We ran DFT-HSE06 on Rh<sub>3</sub>CuAl<sub>4</sub> in P4/mmm and found that its bulk modulus is 187 GPa.
When ZnHfNbC in P2/m is calculated with DFT-PBEsol (remark: without LO-TO splitting), the highest zone-center phonon frequency is 656 cm-1.
When Cu2Al9 in P21/c (+4.5% shear strain between [010] and [100]) is calculated with AM05, the theoretical band gap is 0.00 eV.
When Bi<sub>2</sub>AlS<sub>4</sub>I in C2/m (+2% isotropic strain within the (001) plane) is calculated with DFT-r2SCAN, the median energy of the optical transitions is 4.232 eV, the energy relative to the unstrained cell is 5.081 meV/atom and the mean in-plane stress, positive in tension is 1.552 GPa.
When UPdCu<sub>4</sub> in F-43m is calculated with DFT-PBEsol, the theoretical band gap is 0.15 eV.
When Ga2Se2Te in I41md (+1% biaxial strain in the (100) plane) is calculated with DFT-PBEsol, the volume is 28.7 Å³/atom. Experiment gives unstrained Ga2Se2Te (I41md) a volume of 28.26 Å³/atom (diffraction).
When Ga2In5As2Sb5 in R3m (at 0.5 GPa) is calculated with DFT-PBEsol, the volume is 30.7 Å³/atom.
When MnFeSe<sub>2</sub> in P-4m2 (under uniaxial strain of -1.5% in the [001] direction) is calculated with PBEsol+DMFT, the theoretical band gap is 0.00 eV.
We ran DFT-r2SCAN on BiCsSe2 in R-3m and found that its theoretical smallest direct gap is 1.745 eV.
When Ga<sub>2</sub>CO in R-3m is calculated with MACE-MPA-0 (machine-learned potential), the formation energy is -0.37 eV/atom.
We ran DFT-r2SCAN on Hf2TaMoGe2 in Pmc21, orthorhombic and found that its formation energy is -0.67 eV/atom.
We ran rev-vdW-DF2 on Nb<sub>2</sub>VS<sub>4</sub>Te<sub>2</sub> in P3m1 and found that its volume is 21.5 Å³/atom.
When Ru4Ni5 in I4/m is calculated with DFT-r2SCAN, the density of states within about 0.2 eV of the Fermi level is 1.219 states/eV per atom, the spin polarisation near the Fermi level is -31.65 % and the largest spin moment on one atom is 0.822 μB.
When Mn2GeSe4 in I-42m is calculated with DFT-PBEsol, the theoretical band gap is 0.70 eV.
When YGaAl<sub>2</sub>N<sub>4</sub> in C2/m is calculated with SevenNet-0 (machine-learned potential) (remark: without LO-TO splitting), the highest zone-center phonon frequency is 696 cm-1.
When SrCaP4 in C2 is calculated with DFT-PBEsol, the bulk modulus is 50 GPa.